AsLa2Se (P4/mmm, No. 123) by HISS -> Debye temperature ΘD from the average sound velocity 290.6 K
CaIrLa2 (R-3m, No. 166) by PBEsol -> Debye temperature ΘD from the average sound velocity 137.5 K
B6Cr3Mo2W (C2, No. 5) by PBEsol -> Debye temperature ΘD from the average sound velocity 764.1 K
ordered Cd0.25Zn0.75S0.5Se0.5 (P3m1, No. 156) by PBEsol -> Debye temperature ΘD from the average sound velocity 270.6 K
BaBiMg2Sb (P3m1, No. 156) by LDA -> Debye temperature ΘD from the average sound velocity 227.4 K
ordered Zr0.5Ti0.5VN2 (Pmmm, No. 47) by PBEsol -> Debye temperature ΘD from the average sound velocity 803.0 K
BeCdS4Zn2 (I-42m, No. 121) by PBEsol -> Debye temperature ΘD from the average sound velocity 359.4 K
Ag2La2N3O (Pm, No. 6) by r2SCAN -> Debye temperature ΘD from the average sound velocity 337.3 K
HfHgO3 (R-3c, No. 167) by SevenNet-l3i5 (machine-learned potential) -> Debye temperature ΘD from the average sound velocity 360.5 K
CdCsNaS2 (I-4m2, No. 119) by PBEsol -> Debye temperature ΘD from the average sound velocity 196.5 K
Br2ClHRb4 (P2/m, No. 10) by HSE06 -> Debye temperature ΘD from the average sound velocity 151.9 K
BaO3Pd (C2/m, No. 12) by PBEsol -> Debye temperature ΘD from the average sound velocity 296.0 K
AlN6Sc4Y (P-3m1, No. 164) by r2SCAN -> Debye temperature ΘD from the average sound velocity 819.8 K
CaS2Sn (P4/mmm, No. 123) by PET-OMat-S (machine-learned potential) -> Debye temperature ΘD from the average sound velocity 323.7 K
AlAs4Ga5Sb2 (Pmm2, No. 25) by PBEsol -> Debye temperature ΘD from the average sound velocity 305.6 K
CN2NbTa2 (Pm, No. 6) by HSE06 -> Debye temperature ΘD from the average sound velocity 579.4 K
Ag2FrRbTe2 (P-3m1, No. 164) by AM05 -> Debye temperature ΘD from the average sound velocity 153.3 K
Cu2CdPbSTe3 (Cm) by PBEsol -> Debye temperature ΘD from the average sound velocity 174.4 K
FeLu3Sb (Pm-3m, No. 221) by r2SCAN -> Debye temperature ΘD from the average sound velocity 186.9 K
HfLa2O6Sr (R3, No. 146) by PBEsol -> Debye temperature ΘD from the average sound velocity 354.5 K
Al2GaIn3P6 (Pmm2, No. 25) by PET-OMAD-S (machine-learned potential) -> Debye temperature ΘD from the average sound velocity 343.0 K
ordered Cs0.5Rb1.5Se (P-4m2, No. 115) by PBEsol -> Debye temperature ΘD from the average sound velocity 128.3 K
Al5BHf3 (R32, No. 155) by PET-OMat-S (machine-learned potential) -> Debye temperature ΘD from the average sound velocity 359.5 K
AgHf2Ti (P4/mmm) by HSE06 -> Debye temperature ΘD from the average sound velocity 285.8 K
La3SbAs2 (Immm) by HSE06 -> Debye temperature ΘD from the average sound velocity 269.8 K
Ca2Ag2Al (Immm) by HSE06 -> Debye temperature ΘD from the average sound velocity 263.9 K
Pt3Se4Te2 (C2/m, No. 12) by rVV10 -> Debye temperature ΘD from the average sound velocity 205.3 K
FeAs2 (Pnnm), at 2 GPa by PBEsol -> Debye temperature ΘD from the average sound velocity 541.7 K [measured: FeAs2 (Pnnm) at ambient pressure: Debye temperature = 510 K (single crystal, calorimetric, specific heat)]
HfRhNiZn (I-4m2) by PBEsol -> Debye temperature ΘD from the average sound velocity 319.0 K
La2PdSi3 (Pmm2, No. 25) by PBEsol -> Debye temperature ΘD from the average sound velocity 353.4 K
Mg5Pt3 (Cmmm) by PBEsol -> Debye temperature ΘD from the average sound velocity 255.8 K
ordered LaAlSe1.5S0.5 (Pm, No. 6) by PBEsol -> Debye temperature ΘD from the average sound velocity 317.6 K